{"compound": "tetragonal Se4 Sn5 Te1", "space_group": "I4/mmm, No. 139", "system": "in the Pb5Se4Te lattice", "method": "HSE", "remark": "doubtful: the gap is so narrow that the bands may be crossed or inverted", "calculated lowest direct bandgap [eV]": 0.026, "experimental value": "unstrained SnSe0.8Te0.2 (alloy, Pnma): optical gap 0.6 eV (298 K, Te content approximately 20%, near solubility limit)"}
{"compound": "rhombohedral Cd5 Mg2 Te7", "space_group": "R3m, No. 160", "method": "r2SCANh", "calculated lowest direct bandgap [eV]": 2.006}
{"compound": "monoclinic Ba2 Br1 F1 N6", "space_group": "Pm, No. 6", "method": "HSE12s", "calculated lowest direct bandgap [eV]": 5.326}
{"compound": "Cl1 Na1", "method": "GW (G0W0@PBE)", "calculated lowest direct bandgap [eV]": 8.160, "experimental value": "band gap 8.5 eV (rock-salt, approximate)"}
{"compound": "monoclinic Ge1 Pd1 S2 Se1", "space_group": "C2/m, No. 12", "system": "biaxially strained by -0.75% in the (010) plane", "method": "r2SCAN+rVV10", "calculated lowest direct bandgap [eV]": 1.480}
{"compound": "rhombohedral Fe3 Hf1 Sb2 Ti1", "space_group": "R3m, No. 160", "system": "in the HfTiFe3As2 lattice", "method": "DFT-LDA", "calculated lowest direct bandgap [eV]": 0.859}
{"compound": "trigonal Ag1 Ga1 P2 Se6", "space_group": "P-31c, No. 163", "system": "biaxially strained by -1% in the (0001) plane", "method": "HSE06+D3", "calculated lowest direct bandgap [eV]": 1.585, "experimental value": "unstrained Ag1 Ga1 P2 Se6 (α, orthorhombic, Pbca): band gap 2.6 eV"}
{"compound": "trigonal Bi1 Cl1 S1", "space_group": "P3m1, No. 156", "method": "HSE06+D3(BJ)", "calculated lowest direct bandgap [eV]": 2.383, "experimental value": "Bi1 Cl1 S1 (SbSI type, Pnma): band gap 1.89 eV"}
{"compound": "monoclinic Cl1 Cs6 F1 H4", "space_group": "C2/m, No. 12", "method": "HSE", "calculated lowest direct bandgap [eV]": 3.846}
{"compound": "orthorhombic Hf1 O2", "space_group": "Pmn21, No. 31", "system": "shear strain of +1.12% between the [100] and [010] directions", "method": "LDA (VWN)", "calculated lowest direct bandgap [eV]": 3.990, "experimental value": "unstrained Hf1 O2 (phase not stated): smallest direct gap 5.9 eV"}
{"compound": "monoclinic C34H28N4", "space_group": "C2/m, No. 12", "system": "at a pressure of 1.5 GPa", "method": "r2SCANh", "calculated lowest direct bandgap [eV]": 1.561}
{"compound": "Cs3TaSe4", "space_group": "I-42m", "method": "GLLB-SC", "calculated lowest direct bandgap [eV]": 3.980}
{"compound": "hexagonal Ge1 Si1", "space_group": "P-6m2, No. 187", "system": "biaxially strained by +0.75% in the (10-10) plane", "method": "Hartree-Fock", "calculated lowest direct bandgap [eV]": 6.834}
{"compound": "Cd5ZnSTe5", "space_group": "P3m1", "method": "r2SCAN-L", "calculated lowest direct bandgap [eV]": 0.658}
{"compound": "Pb4Sn2Se5Te", "space_group": "P3m1", "method": "HSE", "calculated lowest direct bandgap [eV]": 0.338}
{"compound": "C14H10N4O4", "space_group": "P-1", "method": "r2SCAN0", "calculated lowest direct bandgap [eV]": 5.252}
{"compound": "epsilon-TeI4", "method": "DFT-LDA", "calculated lowest direct bandgap [eV]": 1.485}
{"compound": "tetragonal C2 Cu1 Na1", "space_group": "P4/mmm, No. 123", "method": "DFT-LDA", "calculated lowest direct bandgap [eV]": 1.127}
{"compound": "orthorhombic Ga2 Mg1 N4 Si1", "space_group": "Pmm2, No. 25", "method": "HSE12", "calculated lowest direct bandgap [eV]": 3.366}
{"compound": "tetragonal Ca1 Nb2 O8 Ti1", "space_group": "I-4m2, No. 119", "method": "GGA-PBEsol", "calculated lowest direct bandgap [eV]": 1.853}
{"compound": "monoclinic Cd2 Cl8 K2 Pd1", "space_group": "C2/m, No. 12", "method": "r2SCANh", "calculated lowest direct bandgap [eV]": 3.013}
{"compound": "cubic Pb7 Se8 Sn1", "space_group": "Fm-3m, No. 225", "method": "mBJ", "calculated lowest direct bandgap [eV]": 0.516}
{"compound": "triclinic C4H5BrClN3", "space_group": "P-1, No. 2", "system": "biaxially strained by +3% in the (001) plane", "method": "HISS", "calculated lowest direct bandgap [eV]": 4.092, "hole conductivity effective mass (directional harmonic mean) [m_e]": 2.332}
{"compound": "hexagonal CdTe", "system": "shear strain of +1.5% between the [0001] and [11-20] directions", "method": "GGA-PBEsol", "calculated lowest direct bandgap [eV]": 0.705, "experimental value": "CdTe (P63mc): band gap 1.47 eV (film, UV-Vis absorption)"}